Simulation summary

crystal & space group & system & theory & theoretical energy gap [eV] & expt. \\
\hline
KCaCO3F & P-6m2 & -1.2% biaxial strain in the (0001) plane & HSE06@PBE & 6.3 & - \\
TiTaMoAl9 & Fmm2 & - & RPBE & 0.0 & - \\
SiC & Amm2 & +1% biaxial strain in the (001) plane & LDA & 0.3 & unstrained SiC (6H, P63mc): band gap 3.0 eV (300 K) \\
MnZrO3 & R3c & - & HSE06 & 4.6 & - \\
TaAg & P4/nmm & +1.5% [110]/[001] shear strain & optB88-vdW & 0.0 & - \\
CuVOTe & P4/nmm & - & PBE+U & 0.0 & - \\
anti-Th3P4-type La4Sb3 & - & - & PBE & 0.0 & band gap 0 eV (anti-Th3P4 type, a metal, no gap) \\
CuCl & I4_1/amd & - & LDA & 1.5 & CuCl (γ): band gap 3.4 eV (direct) \\
alpha-cristobalite SiO2 & P41212 & - & HSE06 & 7.3 & SiO2 (phase not stated): band gap 9.0 eV (300 K) \\
ordered ZnS0.5Se0.5 & P-4m2 & biaxial ε∥ = +1.5%, (001) plane & GLLB-SC & 2.6 & - \\
Ti3AlN & Pm-3m & +1.5% [110] uniaxial strain & RPBE & 0.0 & - \\
CsLiBi2O6 & R32 & - & PBEsol & 0.0 & - \\
ordered Mg0.5Zn0.5O & P-4m2 & +1.5% [100]/[001] shear strain & GW (G₀W₀@PBE) & 3.6 & Mg0.5Zn0.5O (alloy): band gap 4.5 eV (film, metastable solid solution) \\
ordered Ga0.75Al0.25As & Pm & - & r2SCANh & 1.6 & Ga0.75Al0.25As (alloy, F-43m): band gap 1.81 eV (film, 300 K, direct, reflectivity) \\
ZnGeN2 & P-6m2 & pressure: 8 GPa & PBE+D3(BJ) & 0.0 & ZnGeN2 (Pna21) at ambient pressure: band gap 3.2 eV (powder, diffuse reflectance at room temperature) \\
ordered GaTe0.5Se0.5 & P-6m2 & +0.8% [1-100] uniaxial strain & HSE06@PBE & 0.7 & GaTe0.5Se0.5 (alloy, monoclinic, C2/m): band gap 1.8 eV (nanostructure, photoluminescence) \\